Calculated properties

## Li₃Ni₂GaGe₂ (space group R3m, rhombohedral)
derived from the RPA on formation and cohesion (on PBEsol's orbitals) results
ΔEf per Li atom (RPA): -0.95 eV

## ZrNb₂Ge₂ (space group P4/mbm, tetragonal)
DFT-r2SCAN results
V/N: 18 Å^3/atom

## Na₄MnN₃ (space group C2/m, monoclinic)
DFT-r2SCAN results
magnetic moment per atom: 0.0 μ_B/atom

## Li2FeGaO4 (space group P2/m)
r²SCAN+U results
shear modulus μ: 82 GPa
Young's modulus: 205 GPa

## CoHf(BO₃)₂ (space group R3̄, rhombohedral)
r²SCAN+U results
calculated VBM–CBM gap: 3.8 eV

## CaNi2O4 (space group I41/a)
r²SCAN+U results
enthalpy of formation: -1.6 eV per atom

## RbCuNpS₃ (space group Cmcm, orthorhombic)
DFT-r2SCAN results
shear modulus μ: 22.6 GPa
Young's modulus: 56 GPa

## LiSrBi (space group Pnma)
HSEsol results
calculated minimum direct band gap: 1.01 eV
calculated band gap including spin-orbit coupling: 0.45 eV
crystal density: 5.99 g/cc
energy relative to competing phases: -83 meV per atom

## Cs₃Co₂Fe₃O₁₀ (space group C2, monoclinic)
r²SCAN linear response, Monte Carlo results
Néel temperature from linear-response theory: 1442 K

## K₂CaY₂Se₅ (space group R3m, rhombohedral), compare: mixture
RPBE results
volume calculated with the RPBE functional: 30.62 Å^3/atom
E_form (GGA-RPBE): -1.732 eV per atom

## MgRuBr₄ (space group Fdd2, orthorhombic)
r²SCAN+rVV10 results
V/N: 23 Å^3/atom

## Na2TiGeO5 (space group P4/nmm)
DFT-r2SCAN results
V/N: 13 Å^3/atom
experiment: volume = 13.74 Å³/atom (diffraction)

## Ba2Tb2(CN2)5 (space group Cmcm)
DFT-HSE06 results
remark: 4f levels left out
calculated minimum direct band gap: 4.11 eV

## kesterite Ag2ZnGeS4 (space group I-4)
r²SCANh results
V/N: 21 Å^3/atom

## Cs₂NaCeF₆ elpasolite
PBE+U results
low-frequency dielectric constant: 13

## Ba₅In₂Sn (space group I4/mcm, tetragonal)
r²SCAN+rVV10 results
crystal density: 4.94 g/cc
energy relative to competing phases: 38 meV per atom
atomisation energy per atom: 3.06 eV per atom
D(EF): 0.49 per eV per atom